PBEsol+D3(BJ) predicts that the (001) surface of Mg4ZnO5 [Immm] (14.8 Å film) has a calculated smallest direct gap of 1.858 eV. SCAN gives the (100) surface of HfO2 [Pca21] (5.2 Å film) a calculated band gap of 4.5 eV. In the lab, bulk HfO2 (monoclinic, P21/c) shows a band gap of 5.8 eV. DFT (PBE) gives Br4CsK3 [No. 229] a hole mass (harmonic mean over directions) of 1.447 m_e, a shear modulus (Hill average) of 7.18 GPa, a Young's modulus (Hill average) of 18.51 GPa, a highest zone-centre vibration of the computed cell of 98.94 cm⁻¹, an energy of mixing from KBr and CsBr in the Pm-3m structure of 21.49 meV/atom and a Poisson's ratio (Hill average) of 0.289. r2SCAN+D3(BJ) predicts that Pb_Al in AlIn2Sb3 [No. 119] (1/5 substitution) has a calculated widest gap near the Fermi level of 0.230 eV and a calculated gap between filled and empty levels of 0.000 eV. PBE+D3 predicts that a sheet of BiSbSeTe2 [No. 160] (2L) (remark: doubtful) has an electron affinity of 4.5 eV. DFT (PBE) predicts that C2NbSi(11-20) [No. 186] (6.4-Å-thick slab) has an ionization potential of 4.1 eV. DFT (PBE) gives pseudobrookite-type magnesium dititanate(001) (5.1-Å-thick slab) an ionization potential of 6.0 eV. DFT (PBEsol) gives Si4TaTi3 [No. 47] a density of states within about 0.4 eV of the Fermi level of 0.608 states/eV per atom. DFT (PBE) gives neutral V_Se in HfSiSe (hafnium silicon selenide) [No. 129] (24-atom host supercell) a mean outward shift of the defect site's first shell of neighbours of 0.003 Å and a largest shift of a host atom of 0.027 Å. HSE06@PBE gives Cl substituting for O (2-fold site) in Al2H3P3O9 [P63/m] (1 in 18) a calculated widest gap near the Fermi level of 2.553 eV, a calculated gap between filled and empty levels of 2.368 eV, a net spin moment of the cell of 1 μB and a largest spin moment on one atom of 0.253 μB. DFT (r2SCAN) predicts that As_Se (site 2 of 3) in Mo2Se3Te [No. 156] (-1.5% (0001) epitaxial strain, dopant fraction 1/27) has a calculated widest gap near the Fermi level of 0.554 eV and a calculated gap between filled and empty levels of 0.000 eV. In the lab, Mo2Se3Te (alloy, P63/mmc) shows an optical gap of 1.42 eV (1 layer, photoluminescence peak). DFT (PBE) gives Ga substituting for Ge (site 2 of 3) in SnGe3Si2N8 [Pm] (1 in 6) a lattice constant a of 7.915 Å, a lattice constant b of 3.109 Å, a lattice constant c of 8.114 Å, a mean distance from the doped site to its 4 nearest neighbours of 1.891 Å and a change in volume per atom of 0.648 %.